Computed values

When the bcc Nb(110) surface (film thickness 4.7 Å) is calculated with PBEsol (remark: doubtful: it includes the strain energy of another functional's geometry), the γ_surf is 2.3 J m⁻². In experiments on Nb (Im-3m), the mean surface energy is 2.1 J/m² (high temperature, printed temperature unit doubtful).

We ran PBE on the (111) surface of K (Im-3m) (16.6 Å film) and found that its workfunction is 2.1 eV. When K (Im-3m) is measured, the work function is 2.22 eV (average over surfaces).

When a sheet of HfZr2Se6 (R-3) (1 layer) is calculated with PBE+D3(BJ), the electron affinity χ is 5.1 eV.

We ran PBEsol on the tetragonal WO3(100) surface (P4/ncc) (film thickness 10.5 Å) and found that its E_vac − E_VBM is 8.6 eV.

When carbon replacing nitrogen (site 2 of 2) in B3N2P (P3m1) (1 out of 8) is calculated with PW91, the density of states N(E) averaged over approximately EF ± 0.4 eV is 0.043 states/eV per atom.

We ran vdW-DF-cx on a 2D slab of hexagonal MoTe2 (2-layer) and found that its E_vac − E_VBM is 4.8 eV. In experiments on MoTe2 (P63/mmc), the ionisation energy is 4.9 eV ((0001) face, photoemission).

When antimony replacing germanium (next to 1 Ge and 3 Si) in Sn3SiGe4 (P3m1) (6.25% Sb doping) is calculated with PBE0 (remark: doubtful), the net μ_spin per cell is 0.000 μB and the max. atomic spin moment ms is 0.000 μB.

We ran PBE on MgZnO2 (P4/mmm) and found that its calculated band gap is 1.7 eV. Experimentally, MgZnO2 (alloy, P63mc) has a band gap of 4.5 eV (film).

When the WCoP(001) surface (Pnma) (film thickness 13.5 Å) is calculated with PBE, the workfunction is 4.3 eV.

We ran HSE06@PBE on the (0001) surface of corundum-type In2O3 (R-3c) (4.9 Å film) and found that its E_vac − E_VBM is 6.8 eV. Experiment gives In2O3 (Ia-3) an ionisation energy of 8.15 eV.

When Cd8S4Se3Te (Pm) is calculated with PBE, the a-axis lattice constant is 7.482 Å, the b-axis length is 4.322 Å and the lattice parameter c is 14.35 Å.

We ran r²SCAN on In3PAsSb (Imm2) and found that its a-axis lattice constant is 4.381 Å, its b-axis length is 4.382 Å, its lattice parameter c is 18.53 Å, its density is 5.341 g/cm³, its average nearest-neighbor distance is 2.651 Å and its shortest interatomic distance is 2.601 Å.

We ran PBE on Ta3PbC2Ge2 (Cmm2) and found that its E_form is 0.5 eV/atom.

We ran PBE on the PbSnGe2(11-20) surface (P3m1) (film thickness 4.5 Å) and found that its average nearest-neighbor distance is 2.683 Å, its film thickness (nucleus to nucleus) is 2.957 Å and its shortest interatomic distance is 2.662 Å.

When Co2Ni2PtCuAl6 (Pmm2) is calculated with PBEsol, the density is 7.410 g/cm³, the average nearest-neighbor distance is 2.483 Å, the a-axis lattice constant is 2.945 Å, the b-axis length is 4.081 Å, the lattice parameter c is 12.23 Å and the mean separation ⟨d⟩ between nickel and its 8 closest neighbors is 2.522 Å.

When PdK2Br3Cl (Amm2) is calculated with PBEsol, the volume is 32 Å3/atom.

We ran PBEsol on zinc replacing nickel in NiPd (R-3m) (1 out of 16) (remark: doubtful) and found that its net μ_spin per cell is 15.2 μB.

When HfZrO4 (P21) is calculated with PBE, the E_form is -3.4 eV/atom.

We ran PBEsol on a (001)-cut slab of BiSn (roughly 10 Å in thickness, outermost Sn sites occupied by Ga) and found that its density of states N(E) averaged over approximately EF ± 0.2 eV is 0.485 states/eV per atom.

We ran r²SCAN on the NiSb2(010) surface (Pnnm) (film thickness 6.4 Å) and found that its workfunction is 4.5 eV.

We ran PBE on germanium replacing phosphorus (next to 3 Al and 1 Ga) in AlGa2P2As (P3m1) (1 out of 8) and found that its a-axis lattice constant is 3.957 Å, its lattice parameter c is 9.762 Å, its average bond length at the dopant site (4 nearest neighbors) is 2.454 Å and its ΔV/V (per-atom volumes) is 1.323 %.

When the NbPS(001) surface (Immm) (film thickness 12.0 Å) is calculated with PBE, the workfunction is 5.1 eV.

When a 2D slab of In4Te2SeS (Cm) (2-layer) is calculated with LDA, the calculated Eg (direct) is 0.620 eV.

When Al3GaAs2SbP (Pm) is calculated with PBE0, the calculated largest Eg near the Fermi energy is 2.110 eV and the calculated occupied-unoccupied gap is 2.110 eV.